Calculated properties

Within DFT-r2SCAN, the (010) surface of TaVWSi6 (Fmm2) (7.9 Å film) is found to have a surface formation energy of 2.18 J/m2.
Within DFT-HSE06, neutral H in an interstitial position (H$_{\mathrm{i}}$) in monoclinic Ir$_3$Ni$_7$ (No. 12) (30-atom supercell) is found to have a DOS near E$_F$ (about ±0.4 eV) of 0.852 states/eV per atom.
The (010) surface of Ga3NPSb (Cm) (7.5 Å film) was studied in r²SCAN+SOC (remark: doubtful: it includes the strain energy of another functional's geometry), where its surface formation energy equals 0.48 J/m2.
A neutral Pd vacancy (next to 7 Ga, 1 Hf and 6 Pd) in HfPd3Ga2 (P-3m1) (36-atom cell, from the pure elements) was studied in DFT-PBEsol, where its energy of formation equals 1.40 eV.
Within SOGGA, monoclinic Co$_3$Ni$_2$Rh (No. 6) is found to have a magnetization M of 1.21 Bohr magnetons per atom.
Within rVV10, a neutral Se vacancy (V$_{\mathrm{Se}}$) (site 4 of 5) in monoclinic Hf$_2$Se$_5$SnTe (No. 8) (27-atom cell, chemical potentials of the pure elements) is found to have an energy of formation of 0.96 eV.
Within DFT-PBEsol, tetragonal NiTi$_2$ (No. 140) is found to have an average volume per atom of 14.4 A^3/atom. In experiments on NiTi2 (Fd-3m), the volume is 14.94 Å³/atom (diffraction).
Within DFT-HSE06, Ag replacing Mg (Ag$_{\mathrm{Mg}}$) in monoclinic MgS$_2$SeZn$_2$ (No. 8) (1-in-6 replacement) (remark: doubtful: a hybrid seldom loses a moment, so this one has probably kept a false state from its start) is found to have a calculated largest E$_g$ near the Fermi energy of 2.920 eV, a calculated HOMO-LUMO gap of 0.000 eV, a total spin moment m$_s$ of the cell of 0.000 Bohr magnetons and a largest local magnetic moment (spin contribution) of 0.000 Bohr magnetons.
Within DFT-HSE06, the (11$\bar{2}$0) surface of rhombohedral LiLuTe$_2$ (No. 166) (14.7 Å thin film) is found to have a calculated band gap E$_g$ of 1.78 eV.
Within HISS, the (100) surface of orthorhombic CuO$_2$Rb (No. 63) (9.7 Å thin film) is found to have a calculated band gap E$_g$ of 3.39 eV.
Within rVV10, a 2D slab of monoclinic MoS$_2$TaTe$_2$ (No. 6) (N = 2 layers) is found to have a DOS near E$_F$ (about ±0.2 eV) of 0.698 states/eV per atom.
Within DFT (LDA), Fe replacing Ru (Fe$_{\mathrm{Ru}}$) in cubic GaRu$_2$V (No. 225) (1-in-16 replacement) is found to have a DOS near E$_F$ (about ±0.4 eV) of 0.373 states/eV per atom.
The (010) surface of monoclinic ordered AgTe$_{0.5}$S$_{1.5}$ (No. 9) (11.4 Å thin film) was studied in DFT-PBEsol, where its E$_{vac}$ − E$_{CBM}$ equals 3.79 eV.
Within DFT-PBEsol, monoclinic BiP$_2$Sb (No. 6) is found to have an average volume per atom of 23.8 A^3/atom.
La substituting for W in W (Im-3m) (12.5% La) was studied in DFT-HSE06, where its DOS near E$_F$ (about ±0.4 eV) equals 0.475 states/eV per atom.
A neutral Ga vacancy (V$_{\mathrm{Ga}}$) in cubic GaNY$_3$ (No. 221) (40-atom supercell) was studied in DFT-HSE06, where its DOS near E$_F$ (about ±0.4 eV) equals 0.517 states/eV per atom.
Within HSE12s, In5Bi (R32) is found to have a DOS near E$_F$ (about ±0.2 eV) of 0.409 states/eV per atom.
Within SevenNet-0 (machine-learned potential), orthorhombic CoGeHf (No. 62) is found to have a formation energy per atom of -0.71 eV atom⁻¹.
Within BLYP, orthorhombic CHf$_3$SiTa (No. 39) is found to have a DOS near E$_F$ (about ±0.4 eV) of 0.438 states/eV per atom.
The (010) surface of SrMg5In6 (Cmmm) (7.1 Å film) was studied in DFT-r2SCAN, where its DOS near E$_F$ (about ±0.2 eV) equals 0.530 states/eV per atom.
Within DFT-HSE06, rhombohedral CuRh$_2$Sc$_4$Zn (No. 166) is found to have a calculated band gap E$_g$ of 0.00 eV.
Zr replacing La (Zr$_{\mathrm{La}}$) in orthorhombic LaO$_2$ (No. 71) (1-in-10 replacement) was studied in DFT (LDA), where its total spin moment m$_s$ of the cell equals 1 Bohr magnetons and its largest local magnetic moment (spin contribution) equals 0.340 Bohr magnetons.
Within DFT-PBEsol, monoclinic ordered Hf$_{0.5}$ZrTi$_{0.5}$S$_3$O (No. 5) is found to have a calculated band gap E$_g$ of 0.66 eV.
Within rVV10, a 2D slab of trigonal BiGeTe$_3$ (No. 162) (thickness 1 layer) is found to have a formation energy per atom of -0.03 eV atom⁻¹.